monoclinic Zr₄CN in No. 13 by SevenNet-0 (machine-learned potential) → minimum optical phonon frequency ω_min at the Γ point (imaginary modes negative) 75.15 cm^-1
cubic copper tantalum selenide (Cu₃TaSe₄) in No. 215 by DFT-PBE → minimum optical phonon frequency ω_min at the Γ point (imaginary modes negative) 71.35 cm^-1
tetragonal niobium phosphide (NbP) in No. 109, uniaxial strain ε = +1.5% along [001] by DFT-PBEsol → minimum optical phonon frequency ω_min at the Γ point (imaginary modes negative) 183.1 cm^-1
rhombohedral BaFe₂ZrO₆ in No. 146 by SevenNet-0 (machine-learned potential) → minimum optical phonon frequency ω_min at the Γ point (imaginary modes negative) 113.3 cm^-1
rhombohedral K₅Cl₄I in No. 166 by DFT-PBEsol → minimum optical phonon frequency ω_min at the Γ point (imaginary modes negative) 38.62 cm^-1, mean high-frequency relative permittivity 2.537, direction-averaged n(0) 1.593, signed birefringence (n_ε − n_ω) -0.015
half-Heusler YNiBi, -1.5% equibiaxial strain in (001) by PET-OMAD-S (machine-learned potential) → minimum optical phonon frequency ω_min at the Γ point (imaginary modes negative) 147.0 cm^-1
tetragonal GdNiAl₃ in No. 107 by MACE-MPA-0 (machine-learned potential) → minimum optical phonon frequency ω_min at the Γ point (imaginary modes negative) 89.99 cm^-1
tetragonal LaVZn₂ in No. 123 by PET-OMat-S (machine-learned potential) (remark: not the ground state) → minimum optical phonon frequency ω_min at the Γ point (imaginary modes negative) 91.37 cm^-1
cubic MgZrRuSn in No. 216 by SevenNet-l3i5 (machine-learned potential) → minimum optical phonon frequency ω_min at the Γ point (imaginary modes negative) -74.16 cm^-1
rhombohedral magnesium aluminate (MgAl₂O₄) in No. 160, ε_biax = -1.5% in the (0001) plane, all other strains zero by DFT-PBE → minimum optical phonon frequency ω_min at the Γ point (imaginary modes negative) 225.6 cm^-1, mean high-frequency relative permittivity 3.104, direction-averaged n(0) 1.762, signed birefringence (n_ε − n_ω) 0.001; vs measured: unstrained MgAl2O4 (Fd-3m): electronic permittivity = 2.96 (square of refractive index), refractive index = 1.714 (at 589 nm)
trigonal WSiC₂ in No. 156 by MACE-MPA-0 (machine-learned potential) → minimum optical phonon frequency ω_min at the Γ point (imaginary modes negative) 12.09 cm^-1
orthorhombic SnGeSe₂ in No. 26 by DFT (LDA) → minimum optical phonon frequency ω_min at the Γ point (imaginary modes negative) 34.66 cm^-1
rhombohedral Li₂TaNbO₆ in No. 148, +1.5% equibiaxial strain in (0001) by MACE-MPA-0 (machine-learned potential) → minimum optical phonon frequency ω_min at the Γ point (imaginary modes negative) -123.0 cm^-1
tetragonal NiMo in No. 123 by DFT-PBEsol → minimum optical phonon frequency ω_min at the Γ point (imaginary modes negative) 184.3 cm^-1
cubic Bi₂Pb₂O₇ in No. 227 by MACE-MPA-0 (machine-learned potential) → minimum optical phonon frequency ω_min at the Γ point (imaginary modes negative) -53.67 cm^-1
2H-gallium antimonide, ε_biax = -3% in the (101̄0) plane, all other strains zero by DFT-PBEsol → minimum optical phonon frequency ω_min at the Γ point (imaginary modes negative) 19.67 cm^-1
monoclinic VW₃S₂Se₆ in No. 6 by GFN1-xTB (tight binding) → minimum optical phonon frequency ω_min at the Γ point (imaginary modes negative) 19.96 cm^-1
CaGa2Si2 in P4mm by PET-OMat-S (machine-learned potential) → minimum optical phonon frequency ω_min at the Γ point (imaginary modes negative) 40.02 cm^-1
trigonal Ge₅Si in No. 156, ε_biax = +2% in the (0001) plane, all other strains zero by PET-MAD-S 1.6 (machine-learned potential) → minimum optical phonon frequency ω_min at the Γ point (imaginary modes negative) 57.70 cm^-1
Zr4Nb2CN5 in P-3m1 by MACE-MPA-0 (machine-learned potential) → minimum optical phonon frequency ω_min at the Γ point (imaginary modes negative) 82.54 cm^-1
rutile iron(II) fluoride in No. 136 by DFT-PBE → minimum optical phonon frequency ω_min at the Γ point (imaginary modes negative) 83.95 cm^-1
cubic LiPdAl₂ in No. 225 by DFT (r2SCAN) → minimum optical phonon frequency ω_min at the Γ point (imaginary modes negative) 197.7 cm^-1
orthorhombic cesium peroxide (CsO) in No. 71 by DFT (LDA) → minimum optical phonon frequency ω_min at the Γ point (imaginary modes negative) 77.48 cm^-1
reidite (zirconium silicate) in No. 88, -1% equibiaxial strain in (100) by DFT-PBEsol → minimum optical phonon frequency ω_min at the Γ point (imaginary modes negative) 201.3 cm^-1, mean high-frequency relative permittivity 4.586, direction-averaged n(0) 2.142; vs measured: unstrained ZrSiO4 (phase not stated): electronic permittivity = 3.8 (from refractive index squared); unstrained ZrSiO4 (zircon, I41/amd): refractive index = 1.92 (at 589 nm, 293 K)